crystal; symmetry; system; method; theoretical energy gap [eV]; experiment
Mg₄HfSiO₈; C2/m; under 4 GPa; r2SCAN meta-GGA; 4.1; -
CaSnO₃; Amm2; -; r2SCAN meta-GGA; 2.3; CaSnO3 (Pnma): band gap = 4.6 eV (powder, diffuse reflectance)